First-principles data

When MgNiTi2O6 (space group No. 146) is calculated with PBEsol+U, the net magnetic moment is 0.2 μB/atom.
We ran DFT (PBE) on chromium disilicide (space group No. 225) and found that its net magnetic moment is 0.9 μB/atom.
When BiRuFe2O6 (space group No. 146) is calculated with WC, the net magnetic moment is 0.1 μB/atom.
When YNMO (space group No. 187) is calculated with DFT-LDA, the net magnetic moment is 0.4 μB/atom. In experiments on Y2NiMnO6 (P21/c), the saturation moment per atom is 0.485 μB (polycrystal, magnetisation at 5 K and 5 T).